Simulation summary

intermetallic YCoAl (space group Pnma), (101) slab by RPBE (remark: on (101), next to Co and Y) → ΔE‡(N2* dissociation, RPBE) 1.01 eV, transition-state energy E_TS for dissociative adsorption of N2 with the RPBE functional -0.07 eV, final-state energy E_FS for N2 dissociation (adjacent fragments, RPBE) -0.79 eV
YWN3 (yttrium tungsten nitride) (space group R3c), ion: Cu, by: interstitial, directions: 1 by a search for hops corrected in HSE06 (with a learned potential, which alone relaxed some or all structures) → copper interstitial migration energy along the most favorable pathway (HSE06) 0.89 eV
Ho2Zn6Si3 (holmium zinc silicide) (space group P-62m) by DFT (r2SCAN) → V/N 17 Å3/atom
2H-SiC (space group P63mc) by DFT (r2SCAN) → electronic dielectric permittivity ε_el (r2SCAN meta-GGA) 6.59; vs experiment: electronic permittivity 6.51 (in the basal plane, long-wavelength limit of Cauchy fit to measured indices)
Ta4MoC5 (space group P63/mmc), interstitial H by DFT (r2SCAN) → interstitial hydrogen binding energy -1.61 eV, volume change on inserting one H atom 2.4 Å³, difference in total cell magnetic moment (with minus without one interstitial H atom) 0.00 μ_B
Si3CO4 (space group C2/c) by DFT (r2SCAN) → bulk elastic modulus 69 GPa
Zn2H2O (space group I-4m2) by an optimally tuned hybrid (PBE-based, with a spin-orbit correction) → calculated lowest direct band gap minus fundamental band gap from the optimally tuned hybrid 0.67 eV
RbIr4GaAl2Si (space group P4/nmm), (001) surface by DFT (r2SCAN) → surface formation energy 0.1 J/m^2